{"compound": "Si2Te5", "space_group": "C2/m", "method": "r²SCAN", "D(E) averaged from about 0.2 eV below to about 0.2 eV above EF [states/eV per atom]": 0.223}
{"compound": "NbTe2H", "space_group": "#160", "method": "SOGGA", "remark": "doubtful: it includes the strain energy of another functional's geometry", "formation energy [eV per atom]": -0.54}
{"compound": "NiCu", "space_group": "#51", "method": "r²SCAN", "formation energy [eV per atom]": 0.09}
{"compound": "Al2BP3", "space_group": "I-4m2", "system": "+4.5% shear strain between [110] and [001]", "method": "MACE-MPA-0+D3(BJ) (machine-learned potential)", "E_strained − E_unstrained [meV per atom]": 6.295, "tangential stress [GPa]": 2.647}
{"compound": "V6CO2", "space_group": "#162", "system": "lattice fixed to that of Ti6CO2", "method": "LAK", "computed bandgap energy [eV]": 0.00}
{"compound": "cubic BaFeO3", "system": "pressure: 3 GPa", "method": "OFR2", "cell volume per atom [Å3/atom]": 11.6, "experiment": "BaFeO3 (R3m) at ambient pressure: volume 13.08 Å³/atom (293 K, diffraction)"}
{"compound": "Pt2CuZn5", "space_group": "#139", "method": "r2SCAN+rVV10", "computed bandgap energy [eV]": 0.00}
{"compound": "Sr2CaPbTe4", "space_group": "#10", "method": "r²SCAN", "remark": "without LO-TO splitting", "highest Γ-point phonon frequency [1/cm]": 174}
{"compound": "La4Pt4SbAs3", "space_group": "Imm2", "method": "HSE06", "cell volume per atom [Å3/atom]": 23.1}
{"compound": "TiTaPd2Si2", "space_group": "#38", "system": "lattice fixed to that of TiTaNi2Si2", "method": "r²SCAN", "remark": "without LO-TO splitting", "highest Γ-point phonon frequency [1/cm]": 427}
{"compound": "WMo3N4", "space_group": "P3m1", "method": "HSE06", "bulk modulus [GPa]": 297}
{"compound": "Y6Sb3AsSe2", "space_group": "#5", "method": "PBEsol", "cell volume per atom [Å3/atom]": 26.0}
{"compound": "NaLi3Sr2Te4", "space_group": "#8", "method": "DD-RSH-CAM", "computed bandgap energy [eV]": 3.85}
{"compound": "NbRh2Pd", "space_group": "#123", "method": "PBEsol", "min. optical phonon freq. at Γ (imag. as negative) [1/cm]": 119.5, "basal-plane ρe-ph at 300 K [μΩ·cm]": 16.96, "c-axis ρe-ph at 300 K [μΩ·cm]": 18.00, "λep": 0.322, "electronic mean free path at T = 300 K [nm]": 7.470}
{"compound": "Sr2IrRuFe2Sn4", "space_group": "#21", "method": "PET-OMat-S (machine-learned potential)", "formation energy [eV per atom]": -0.17}
{"compound": "MgCd3SeTeS2", "space_group": "#38", "method": "BEEF-vdW", "electron effective mass m* [m₀]": 0.12}
{"compound": "Ti3CuAl2", "space_group": "#6", "method": "PBEsol", "aggregate compressional wave velocity VP [km s⁻¹]": 6.274, "transverse acoustic velocity vT in polycrystalline form [km s⁻¹]": 3.261, "θD from the mean sound velocity [K]": 437.6}
{"compound": "trigonal silver dicyanamide", "system": "sheared by +4.5% between the [0001] and [11-20] axes", "method": "HSE06", "computed minimum direct band gap [eV]": 4.614}
{"compound": "BaPtSi3", "space_group": "#107", "method": "SevenNet-0 (machine-learned potential)", "cell volume per atom [Å3/atom]": 20.0}
{"compound": "Ba4CoCuO6", "space_group": "#12", "method": "r2SCAN+rVV10", "max. atomic spin moment ms [μB]": 1.681}
{"compound": "Hf4S7Te", "space_group": "#6", "method": "r2SCAN+D3(BJ)", "min. optical phonon freq. at Γ (imag. as negative) [1/cm]": 20.49}
{"compound": "MgHg3SeTe3", "space_group": "#160", "method": "LDA", "remark": "doubtful: it includes the strain energy of another functional's geometry", "formation energy [eV per atom]": -0.30}
{"compound": "Ag2CoBr4", "space_group": "#121", "method": "HSE06", "computed bandgap energy [eV]": 3.45}
{"compound": "Ag2Au4In", "space_group": "#8", "method": "optB86b-vdW", "remark": "doubtful: it includes the strain energy of another functional's geometry", "mixing energy relative to Ag6In and Au6In in the C2/m structure [meV per atom]": -43.62}